Simulation summary

According to HSE, As_Al (q = 0) (next to 4 P) in ordered Ga₀.₂₅Al₀.₇₅P₀.₇₅As₀.₂₅ [#38] (32-atom supercell, elemental reference states) (remark: doubtful: it includes the strain energy of another functional's geometry) has a defect formation energy of 3.15 eV.
According to BLYP, Y₈C₃N [#166] has a density of states within about 0.4 eV of the Fermi level of 0.824 states/eV per atom.
According to GGA-PBEsol, Cr_Fe (site 2 of 5) in Fe₇CoB₄ [#38] (sublattice concentration 1/21) has a substitution energy of 0.07 eV.
According to AM05, Hf₄Nb₂Al₃C₃ [#15] has a density of states within about 0.4 eV of the Fermi level of 0.353 states/eV per atom.
According to r²SCAN, v_Zr (q = 0) in a sheet of zirconium monochloride (36 atoms/cell) (remark: doubtful) has a work function of 4.62 eV.
According to DFT-LDA, the ordered Cd₀.₆Hg₀.₄S₀.₈Se₀.₂ (100) surface [#119] (8.3-Å-thick slab) has an electron affinity of 4.77 eV.
At the rMS-RPBEl level, the (110) surface of Zr2NbIn [P4/mmm] (7.5 Å film) shows a work function of 4.03 eV.
At the HSE level, Hf substituting for Li in ferroelectric LiTaO3 [R3c] (1 in 8) shows a theoretical widest gap near the Fermi level of 4.315 eV and a theoretical gap between filled and empty levels of 0.000 eV. Experiment gives undoped LiTaO3 (R3c) a band gap of 4.5 eV (UV absorption edge).
At the DFT-LDA level, a sheet of InGe6Te8 [R-3] (1 layer) shows a density of states within about 0.2 eV of the Fermi level of 0.786 states/eV per atom.
According to HSE, Snᵢ (q = 0) in BaVSnF₆ [#1] (27 atoms/cell) (remark: doubtful) has a theoretical widest gap near the Fermi level of 1.314 eV.
According to HSEsol, the Rb₂VF₂Cl₄ (110) surface [#12] (16.8-Å-thick slab) has an ionization potential of 7.61 eV.
At the HSE level, Mg2CuInS4 [I-42m] shows a theoretical smallest direct gap of 2.468 eV and a hole mass (harmonic mean over directions) of 0.712 m_e.
At the r²SCAN+rVV10 level, the (010) surface of SrCF [C2/m] (8.1 Å film) shows an ionization potential of 4.81 eV.
According to GGA-PBEsol, In₃Sn₄ [#139] has a density of states within about 0.4 eV of the Fermi level of 0.499 states/eV per atom.
According to r²SCAN, Ni₆TiSi₃Ge [#38] has an energy of formation of -0.53 eV per atom.
According to MEAM (force field), the nickel (111) surface (14.0-Å-thick slab) has a surface energy of 1.63 J/m². When Ni (Fm-3m) is measured, the mean surface energy is 1.73 J/m².